Simulation summary

| Crystal | Symmetry | System | Theory | Remark | Result | experiment |
|---|---|---|---|---|---|---|
| CoPdO$_2$ delafossite | - | at 2.5 GPa | DFT-r2SCAN | - | electron-phonon resistivity at 300 K 4.5 uOhm cm | CoPdO2 (delafossite, R-3m) at ambient pressure: resistivity 2.6 μΩ cm (in the basal plane, 300 K, transport) |
| monoclinic Sn$_2$MoHfS$_8$ | No. 12 | -0.75% biaxial strain in the (010) plane | DFT-HSE06 | - | density of states within about 0.4 eV of the Fermi energy 0.232 states/eV per atom; E$_{strain}$ 0.846 meV per atom; direction-averaged in-plane stress σ$_{ip}$ (positive for tension) -0.748 GPa | - |
| tetragonal SnSr$_4$S$_5$ | No. 139 | - | PET-OMAD-S (machine-learned potential) | - | atomic volume 26.1 Å^3/atom | - |
| tetragonal HgBeMg$_2$Te$_4$ | No. 111 | - | DFT-PBEsol | - | harmonic mean of the directional hole effective masses 0.252 mₑ; isotropic shear modulus μ (Hill approximation) 16.15 GPa; Hill-averaged Young's modulus 42.99 GPa; ω$_{max}$(Γ) of the simulation cell 417.8 cm^-1; Be$_3$HgTe$_4$–Mg$_3$HgTe$_4$ mixing energy (P$\bar{4}$3m endmembers as reference) 11.48 meV per atom; ν$_{VRH}$ 0.331 | - |
| orthorhombic AuCo$_2$Zr$_2$ | No. 71 | - | DFT (LDA) | - | computed E$_{gap}$ 0.00 eV | - |
| Mo3Ni | Pm-3n | - | PET-OMat-S (machine-learned potential) | - | aggregate compressional wave velocity V$_P$ 5.954 km/s; transverse sound velocity v$_t$ of the polycrystalline aggregate 2.928 km/s; elastic-constant Debye temperature T$_D$ 401.3 K | - |
| tetragonal TiZrAs | No. 139 | - | DFT-PBEsol | - | density of states within about 0.2 eV of the Fermi energy 0.539 states/eV per atom | - |
| TaNb2MoP4 | P3m1 | - | mBEEF | - | atomic volume 15.2 Å^3/atom | - |
| orthorhombic GaAu$_3$Ba$_2$ | No. 25 | - | HSE12 | - | computed E$_{gap}$ 0.00 eV | - |
| τ-manganese aluminum | No. 123 | -1% uniaxial strain along [100] | HISS | doubtful; without LO-TO splitting | maximum zone-center phonon frequency (no LO-TO splitting) 272 cm^-1 | - |
| trigonal Sn$_2$CdSe$_2$Te | No. 156 | -3% biaxial strain in the (0001) plane | DFT-r2SCAN | - | atomic volume 27.0 Å^3/atom | - |
| C40 VSi2 | P6222 | -2.4% uniaxial strain along [11-20] | DFT-PBEsol | without LO-TO splitting | maximum zone-center phonon frequency (no LO-TO splitting) 432 cm^-1 | - |
| cubic TaRuBa$_2$O$_6$ | No. 225 | - | rev-vdW-DF2 | - | net spin moment 0.10 μB/atom | - |
| Mn5Fe | P-62m | +2.25% shear strain between [11-20] and [1-100] | DFT-PBEsol | - | lowest optical-branch frequency at the BZ center (negative for an imaginary mode) 138.9 cm^-1 | - |
| monoclinic strontium plumbate | No. 12 | - | DFT-PBEsol | - | bulk elastic modulus 91 GPa | - |
| GeSi2 | Imma | - | revTPSS | - | atomic volume 21.0 Å^3/atom | - |